DFT results

rhombohedral ScIn₂AlO₆ [No. 146], -1% uniaxial strain along [0001] / PBEsol / strain energy 0.796 meV atom⁻¹ / σ_uniaxial (tensile > 0) -1.972 GPa
Cs3BrI2 [C2/m], +2% biaxial strain in the (010) plane / PBEsol / orientationally averaged effective hole mass (harmonic average) 1.103 m_e / strain energy 2.420 meV atom⁻¹ / mean biaxial stress (tension positive) 0.435 GPa
tetragonal Mn₂PtNi₉ [No. 123] / WC / D(E) averaged from about 0.4 eV below to about 0.4 eV above E_F 1.259 states/eV per atom / degree of spin polarisation around E_F -21.52 % / maximum local spin moment 3.264 μB
rhombohedral Mg₅S₂Se₂Te [No. 160] / PET-OMat-S+D3(BJ) (machine-learned potential) / C44 13.19 GPa
TaZrS4 [P2/m] / SevenNet-0 (machine-learned potential) (remark: doubtful: it includes the strain energy of another functional's geometry) / formation energy -1.23 eV per atom
trigonal TaWCN [No. 156] / optB86b-vdW / density of states at the Fermi energy 0.190 states/eV per atom
NiAl2 [C2/m], -2.25% biaxial strain in the (001) plane, other dimensions held / PBEsol / average nearest-neighbor distance 2.436 Å / minimum distance from Ni to its nearest neighbors 2.423 Å / distance from nickel to the furthest atom in its first coordination sphere 2.790 Å
hexagonal Ag2O [P-3m1], -1% uniaxial strain along [11-20] / PBE / density of states at the Fermi energy 0.702 states/eV per atom / mean Fermi velocity ⟨v_F⟩ 3.471 10⁵ m/s / strain energy 0.259 meV atom⁻¹ / σ_uniaxial (tensile > 0) -0.453 GPa
tetragonal InPS₄ [No. 82], +1% uniaxial strain along [100] / PBE / strain energy 0.125 meV atom⁻¹ / σ_uniaxial (tensile > 0) 0.208 GPa
monoclinic TiSnS₂Se₂ [No. 10] / PBE+D3(BJ) / unit-cell parameter a 5.784 Å / lattice constant b 3.558 Å / c-axis lattice parameter 6.396 Å / ρ 4.904 g/cc / average nearest-neighbor distance 2.509 Å / lattice parameter β (conventional cell) 91.17 degrees
1T-platinum diselenide [No. 164] / LDA / softest optical mode frequency at q = 0 (negative if unstable) 164.8 cm⁻¹
hexagonal ordered W₀.₇₅Mo₀.₂₅Se₂ [No. 187], +1% biaxial strain in the (0001) plane, other dimensions held / HSE06@PBE / calculated minimum direct energy gap 1.824 eV
rhombohedral PbCdSeTe [No. 160] / LDA / C44 30.41 GPa
orthorhombic lead palladium oxide [No. 74], -0.75% uniaxial strain along [001] / r2SCAN (remark: doubtful) / D(E) averaged from about 0.2 eV below to about 0.2 eV above E_F 0.027 states/eV per atom
monoclinic silver indium tungstate [No. 13], -0.8% biaxial strain in the (001) plane / PBE0@PBE / calculated band gap 4.59 eV; vs experimental value: AgInW2O8 (P2/c): band gap 3.12 eV (nanostructure, UV-vis diffuse reflectance)
ZrSiO4 [F-43m], on the lattice of GeSiO4 / PBE0@PBE / calculated band gap 7.41 eV; vs experimental value: unstrained ZrSiO4 (body-centred tetragonal, I41/amd): band gap 6.5 eV (approximate experimental value)
rhombohedral Sn₂HfSiO₈ [No. 160] / PBEsol / calculated band gap 2.85 eV
monoclinic FeMoPSb [No. 6] / revPBE (remark: doubtful: it includes the strain energy of another functional's geometry) / formation energy -0.12 eV per atom
trigonal ordered MoS₀.₂₅Se₁.₇₅ [No. 156], -1.5% biaxial strain in the (0001) plane / PBE+D3(BJ) / electron effective mass 0.53 m_e
rhombohedral SnSi₄C₃Ge₂ [No. 160], at 1.5 GPa / GFN1-xTB (tight binding) / average volume per atom 15.7 A^3/atom
orthorhombic Pb₄Fe₆O₁₃ [No. 42] / PBE+U / unit-cell parameter a 13.31 Å / lattice constant b 13.59 Å / c-axis lattice parameter 9.501 Å
MgHg2ZnS4 [Pmm2] / PBE / calculated band gap 0.75 eV
cubic Cs₂TlNiF₆ [No. 225], at 15 GPa / PET-OMat-S (machine-learned potential) / average volume per atom 15.2 A^3/atom
monoclinic ordered Ge₀.₁₈₇₅Si₀.₈₁₂₅ [No. 8], +1.6% biaxial strain in the (001) plane / PBEsol / electron effective mass 0.26 m_e
monoclinic CoPt₂NiSi₄ [No. 6] / MACE-MPA-0 (machine-learned potential) / polycrystalline shear modulus in the Voigt-Reuss-Hill approximation 79.05 GPa / Hill-averaged Young's modulus 206.3 GPa
monoclinic GaAl₂N₂P [No. 4], +3% uniaxial strain along [100], other dimensions held / GLLB-SC (remark: doubtful) / orientationally averaged effective hole mass (harmonic average) 0.547 m_e
tetragonal SrCu₂Sb₂ [No. 129], +0.5% biaxial strain in the (001) plane / PET-OMAD-S (machine-learned potential) / strain energy 0.314 meV atom⁻¹ / mean biaxial stress (tension positive) 0.464 GPa
Mo4SSe5Te2 [P3m1] / PBE+D3(BJ) / electron effective mass 0.62 m_e
trigonal WMoSe₂S₂ [No. 156] / GFN1-xTB (tight binding) / average volume per atom 18.1 A^3/atom
gamma-silicon nitride / PBEsol (remark: without LO-TO splitting) / highest-frequency Γ mode without LO–TO splitting 954 cm⁻¹; vs experimental value: Si3N4 (P63/m): highest zone-centre phonon 1047 cm⁻¹ (Raman)
B4N3P [Amm2] / GFN1-xTB (tight binding) / average volume per atom 10.1 A^3/atom
orthorhombic Ba₂AsTaO₆ [No. 25] / MACE-MPA-0 (machine-learned potential) / formation energy -2.64 eV per atom